Computed values

Q: What does PBE give for a substitutional lead impurity at the copper site (Pb(Cu)) in AlCu (P6̄m2, No. 187) (1/18 substitution)?
A: The density of electronic states g(E) within roughly 0.4 eV on either side of the Fermi level is 0.336 states/eV per atom.

Q: What does PBE give for a neutral cesium monovacancy (V(Cs)) in RbCs (P4/mmm, No. 123) (32-atom cell, Cs-rich growth conditions)?
A: The E_f is 0.4 eV.

Task: estimate the HSEsol result for Li₃TlK₂I₃Br₃ (Cm, No. 8) (remark: doubtful: it includes the strain energy of another functional's geometry).
Answer: mixing energy relative to TlLiIBr and KLiIBr in the R3m structure -0.873 meV/atom

Task: estimate the r2SCAN result for the Al₂PAs(112̄0) surface (R3m, No. 160) (3.9 Å thick).
Answer: IP 6.1 eV

Task: estimate the optB88-vdW result for PtSn₂S₃Se₃ (Cm, No. 8) (remark: doubtful: it includes the strain energy of another functional's geometry).
Answer: formation energy per atom -0.4 eV/atom

Task: estimate the HSE06 result for the Ga₂S₃(100) surface (Imm2, No. 44) (3.6 Å thick).
Answer: conduction band minimum below the vacuum level 3.1 eV

Q: What does r²SCAN+D3(BJ) give for P substituting for S (site 3 of 4) in TaMo3S8 (P-6m2) (1 in 24)?
A: The density of electronic states g(E) within roughly 0.4 eV on either side of the Fermi level is 0.269 states/eV per atom.

Q: What does SevenNet-0 (machine-learned potential) give for a substitutional carbon impurity at the nitrogen site (C(N)) in Sr₂NCl (R3̄m, No. 166) (doped at 1 in 7, biaxially strained by +1% in the (0001) plane)?
A: The ΔE_sub is 3.0 eV.

Task: estimate the MACE-MPA-0+D3(BJ) (machine-learned potential) result for the AgP₂(001) surface (P2₁/c, No. 14) (14.2 Å thick).
Answer: specific surface energy 1.2 J m-2

Task: estimate the PET-OMat-S+D3(BJ) (machine-learned potential) result for GaIn₅Te₃Se₃ (Cm, No. 8).
Answer: G_VRH 13.04 GPa, VRH Young's modulus 33.51 GPa and ν_VRH 0.285

Q: What does PBEsol give for the Mo₂WNb₂(110) surface (C2/m, No. 12) (4.2 Å thick)?
A: The average nearest-neighbor distance ⟨dNN⟩ is 2.476 Å, the height difference between the highest and lowest nuclei in the film is 2.800 Å and the smallest interatomic separation is 2.455 Å.

Task: estimate the PET-OMat-S (machine-learned potential) result for the GeSb(001) surface (Fm3̄m, No. 225) (8.6 Å thick).
Answer: specific surface energy 0.3 J m-2

Task: estimate the PBEsol result for the (001) surface of rock-salt TiN (Fm-3m) (6.4 Å film).
Answer: density of electronic states g(E) within roughly 0.2 eV on either side of the Fermi level 0.410 states/eV per atom

Task: estimate the PBE result for the Zn₂SO(110) surface (P4/mmm, No. 123) (9.5 Å thick) (remark: doubtful: it includes the strain energy of another functional's geometry).
Answer: specific surface energy -0.3 J m-2

Task: estimate the HSE06 result for Bi substituting for Se (site 3 of 5) in W4Se5Te3 (P3m1) (1 in 15).
Answer: calculated largest gap near EF 0.822 eV and calculated energy of the lowest unoccupied state relative to the highest occupied state 0.000 eV

Task: estimate the HSE06@PBE result for MoWO₆ (Pm, No. 6).
Answer: calculated band gap 3.0 eV

Q: What does PET-OMat-S (machine-learned potential) give for the Ni₂GeSi(100) surface (Pmn2₁, No. 31) (10.2 Å thick)?
A: The specific surface energy is 1.5 J m-2.

Q: What does revPBE+D3(BJ) give for the CdAg₂Li(110) surface (Fm3̄m, No. 225) (9.4 Å thick) (remark: doubtful: it includes the strain energy of another functional's geometry)?
A: The specific surface energy is 1.3 J m-2.

Q: What does PW91 give for the (110) surface of chalcopyrite ZnSnAs2 (I-42d) (6.2 Å film)?
A: The conduction band minimum below the vacuum level is 4.7 eV.

In the lab, Sn2Cu5Te7 (C2) shows a = 13.549, b = 6.052, c = 9.568 Å (on the paper's own axes).
Q: What does PBEsol give for Sn2Cu5Te7 (C2)?
A: The cell parameter a is 13.47 Å, the unit-cell parameter b is 6.019 Å, the cell length c is 9.521 Å and the conventional-cell β is 98.07 deg.

Task: estimate the PBEsol result for a neutral nitrogen monovacancy (V(N)) (site 3 of 6) in AlGa₃N₃As (P3m1, No. 156) (48-atom supercell).
Answer: density of electronic states g(E) within roughly 0.4 eV on either side of the Fermi level 0.178 states/eV per atom

Task: estimate the PBE result for AlGa₄P₅ (Imm2, No. 44).
Answer: formation energy per atom -0.5 eV/atom

Q: What does SevenNet-0 (machine-learned potential) give for neutral antimony on the phosphorus site (Sb(P)) (site 2 of 3) in In₆P₃AsSb₂ (P3m1, No. 156) (supercell size: 36 atoms, reference: pure elements)?
A: The E_f is 0.2 eV.

Q: What does HSE06@PBE give for the GeSiO₄(100) surface (Pmn2₁, No. 31) (4.2 Å thick)?
A: The conduction band minimum below the vacuum level is 6.6 eV.